Calculated properties

r2SCAN+U predicts that K2MnTeO6 (#187) has a volume of 13.2 Å^3/atom.

DFT (r2SCAN) predicts that RbMnFeS3 (#12) has a volume of 25.0 Å^3/atom.

DFT (r2SCAN) predicts that Ta2Be17 (#166) has a volume of 8.8 Å^3/atom.

DFT (r2SCAN) gives ThCl4 (I41/amd) a volume of 27.7 Å^3/atom. In experiments on ThCl4 (I41/amd), the volume is 26.98 Å³/atom (diffraction).

r2SCAN+U gives MnSO4 (#2) a volume of 11.9 Å^3/atom. In the lab, MnSO4 (Cmcm) shows a volume of 12.09 Å³/atom (diffraction).

DFT (r2SCAN) gives CrMoO4 (#113) a volume of 10.6 Å^3/atom.

hybrid DFT (HSE06) gives CsFeOSe (#46) a volume of 25.4 Å^3/atom.

DFT (r2SCAN) predicts that CrN (R-3m) has a volume of 8.9 Å^3/atom. In the lab, CrN (Fm-3m) shows a volume of 8.92 Å³/atom (diffraction).

DFT (PBEsol) gives MnAsO4·H2O (#15) a volume of 10.6 Å^3/atom. In experiments on it, the volume is 9.94 Å³/atom (4 K, diffraction).

r2SCAN+rVV10 predicts that Cs2ZnSnO4 (#82) has a volume of 19.1 Å^3/atom.

DFT (r2SCAN) predicts that Cu2CoMnS4 (#121) has a volume of 18.1 Å^3/atom.

DFT (r2SCAN) gives TiTcAl2 (#225) a volume of 14.8 Å^3/atom.

r2SCAN+U gives MgFe2F6 (Cmmm) a volume of 11.8 Å^3/atom.

DFT (PBE) predicts that W2P (#129) (ISPIN = 1) has a volume of 14.9 Å^3/atom.

DFT (PBE) predicts that CaMoN2 (#122) has a volume of 14.2 Å^3/atom.

r2SCAN+U gives CeHf2O6 (#139) a volume of 11.6 Å^3/atom.